Computed values

According to GGA-PBE, KNbO3 (space group Amm2) has a volume of 13 Å³ per atom. Experimentally, KNbO3 (Amm2) has a volume of 12.94 Å³/atom (diffraction).

At the r²SCAN level, O6Pb2SnTi (space group #123) shows a density of 8.697 g/cm³, a mean distance to the nearest neighbour of 2.140 Å, a lattice constant a of 4.021 Å, a lattice constant c of 7.994 Å and a mean distance from the Pb site to its 12 nearest neighbours of 2.838 Å.

According to r²SCAN, Ba2BiO6Ta (space group #87) (uniaxial ε_[001] = +2.4%, ε⊥ = 0) has a lowest optical phonon at the zone centre (negative if imaginary) of -40.92 cm⁻¹.

According to revPBE, AlMnNi (space group #194) has a net moment of 1.1 μB per atom.

At the GGA-PBE level, Pt2In3 (space group P-3m1) shows a volume of 21 Å³ per atom.

At the GGA-PBE level, silver (space group #225) shows an elastic Debye temperature of 213.5 K. Experimentally, it has a Debye temperature of 226 K.

At the r2SCAN+D3(BJ) level, AsSI (space group Pnma) shows a volume of 27 Å³ per atom.

At the PBE+D3(BJ) level, MoReTe4 (space group #8) (uniaxial [010] strain of -0.5%) shows a volume of 24 Å³ per atom.